DFT results

TiZrPb2O6 (#99) was studied in LDA, where its lowest optical phonon at the zone centre (negative if imaginary) equals -30.27 cm⁻¹, its mean electronic relative permittivity equals 6.835 and its long-wavelength refractive index (mean over directions) equals 2.614. When PbZr0.5Ti0.5O3 (alloy, P4mm) is measured, the refractive index is 2.54 (film, ellipsometry at 633 nm). When PbZr0.5Ti0.5O3 (perovskite, P4mm) is measured, the electronic permittivity is 5.64 (film, spectroscopic ellipsometry).